Task: estimate the MACE-MPA-0 (machine-learned potential) result for a 2D sheet of ordered NiSe<sub>0.5</sub>Te<sub>0.5</sub> [No. 160] (1 layer) (remark: doubtful: it includes the strain energy of another functional's geometry).
Answer: formation energy -0.21 eV atom⁻¹

Q: What does GGA-PBE give for Rb<sub>3</sub>KHg<sub>2</sub>O<sub>4</sub> [No. 38] (remark: doubtful: it includes the strain energy of another functional's geometry)?
A: The formation energy is -1.02 eV atom⁻¹.

Task: estimate the PBE+D3(BJ) result for Bi3Se4 [R-3m].
Answer: formation energy -0.33 eV atom⁻¹
Experiment gives it a formation enthalpy of -204.5 kJ/mol (powder, 298 K, EMF of concentration cells).

Q: What does GGA-PBEsol give for Sr<sub>3</sub>As<sub>4</sub> [No. 43]?
A: The formation energy is -0.97 eV atom⁻¹.

Task: estimate the GGA-PBEsol result for LaGa2 [Imma].
Answer: formation energy -0.67 eV atom⁻¹
When LaGa2 (P6/mmm) is measured, the formation enthalpy is -207 kJ/mol (298.15 K, liquid gallium solution calorimetry).

Task: estimate the vdW-DF-C09 result for ZrSeTe [P3m1].
Answer: formation energy -1.17 eV atom⁻¹

Q: What does SevenNet-0 (machine-learned potential) give for NaYBi [I4/mmm]?
A: The formation energy is -0.49 eV atom⁻¹.

Q: What does r2SCAN meta-GGA give for GaBAl<sub>2</sub>N<sub>4</sub> [No. 6] (remark: doubtful: it includes the strain energy of another functional's geometry)?
A: The formation energy is -1.06 eV atom⁻¹.

Task: estimate the PET-OMat-S (machine-learned potential) result for orthorhombic tungsten ditelluride (remark: doubtful: it includes the strain energy of another functional's geometry).
Answer: formation energy -0.07 eV atom⁻¹
Measurements on it find a formation enthalpy of -38 kJ/mol, or -0.131 eV/atom (single crystal, 298.15 K, fluorine combustion calorimetry).

Task: estimate the rev-vdW-DF2 result for ordered W<sub>0.5</sub>Mo<sub>0.5</sub>O<sub>3</sub> [No. 6].
Answer: formation energy -2.15 eV atom⁻¹

Task: estimate the GGA-PBE result for BaSrTi<sub>2</sub>Te<sub>6</sub> [No. 187].
Answer: formation energy -1.00 eV atom⁻¹

Task: estimate the GGA-PBEsol result for a 2D sheet of Zr<sub>4</sub>Se<sub>4</sub>Te<sub>3</sub>S.
Answer: formation energy -1.17 eV atom⁻¹

Task: estimate the GGA-PBEsol result for Be<sub>2</sub>Zn<sub>4</sub>S<sub>3</sub>Se<sub>3</sub> [No. 8].
Answer: formation energy -0.78 eV atom⁻¹

Q: What does GGA-PBEsol give for ordered Si<sub>0.25</sub>Ge<sub>0.75</sub>O<sub>2</sub> [No. 5] (remark: doubtful: it includes the strain energy of another functional's geometry)?
A: The formation energy is -1.98 eV atom⁻¹.

Task: estimate the GGA-PBE result for ordered Au<sub>5</sub>Sb<sub>0.5</sub>As<sub>0.5</sub> [No. 155] (remark: doubtful: it includes the strain energy of another functional's geometry).
Answer: formation energy 0.08 eV atom⁻¹

Task: estimate the r2SCAN+D4 result for Li<sub>4</sub>CaMgSi<sub>2</sub> [No. 160] (remark: doubtful: it includes the strain energy of another functional's geometry).
Answer: formation energy -0.26 eV atom⁻¹

Task: estimate the PET-OMAD-S (machine-learned potential) result for AlV2Re [Fm-3m].
Answer: formation energy -0.19 eV atom⁻¹

Task: estimate the DFT-LDA result for Mn<sub>3</sub>Co<sub>3</sub>AsP<sub>2</sub> [No. 189] (remark: doubtful: it includes the strain energy of another functional's geometry).
Answer: formation energy -0.45 eV atom⁻¹

Q: What does SevenNet-0+D3(BJ) (machine-learned potential) give for La<sub>3</sub>YZr<sub>4</sub>O<sub>14</sub> [No. 166]?
A: The formation energy is -3.55 eV atom⁻¹.

Q: What does r2SCAN meta-GGA give for RuCoNiPdSi<sub>8</sub> [No. 160]?
A: The formation energy is -0.32 eV atom⁻¹.

Q: What does GGA-PBE give for Hf<sub>2</sub>Sn<sub>2</sub>S<sub>5</sub>Se<sub>2</sub>Te [No. 1]?
A: The formation energy is -0.82 eV atom⁻¹.

Task: estimate the PBE+D3(BJ) result for Zn<sub>2</sub>SiGeN<sub>4</sub> [No. 7] (remark: doubtful: it includes the strain energy of another functional's geometry).
Answer: formation energy -0.58 eV atom⁻¹

Q: What does r2SCAN meta-GGA give for HfTe2 [P-3m1] (remark: doubtful: it includes the strain energy of another functional's geometry)?
A: The formation energy is -0.95 eV atom⁻¹.

Q: What does PBE+D3(BJ) give for a 2D sheet of ordered WSe<sub>1.5</sub>Te<sub>0.5</sub> [No. 12] (1 layer)?
A: The formation energy is -0.30 eV atom⁻¹.

Task: estimate the SevenNet-0 (machine-learned potential) result for alpha-silicon nitride.
Answer: formation energy -1.15 eV atom⁻¹
In the lab, it shows a formation enthalpy of -828.9 kJ/mol, or -1.227 eV/atom (α).

Task: estimate the GGA-PBE result for Cd<sub>3</sub>HgSeS<sub>3</sub> [No. 6].
Answer: formation energy -0.53 eV atom⁻¹

Task: estimate the PBE+D3(BJ) result for BiSb<sub>3</sub>Te<sub>6</sub> [No. 8].
Answer: formation energy -0.10 eV atom⁻¹

Q: What does rev-vdW-DF2 give for YSc3In3N7 [R3m] (remark: doubtful: it includes the strain energy of another functional's geometry)?
A: The formation energy is -1.09 eV atom⁻¹.

Task: estimate the PET-MAD-S 1.6+D3(BJ) (machine-learned potential) result for ordered Sc<sub>0.8</sub>In<sub>0.2</sub>N [No. 12].
Answer: formation energy -1.84 eV atom⁻¹

Q: What does SevenNet-0 (machine-learned potential) give for Mg<sub>2</sub>SnSiN<sub>4</sub> [No. 4]?
A: The formation energy is -0.77 eV atom⁻¹.

Q: What does BLYP give for CuCrTiS<sub>4</sub> [No. 74] (remark: doubtful: it includes the strain energy of another functional's geometry)?
A: The formation energy is -0.94 eV atom⁻¹.

Task: estimate the r2SCAN+D3(BJ) result for Ga3Te2S [C2/m].
Answer: formation energy -0.51 eV atom⁻¹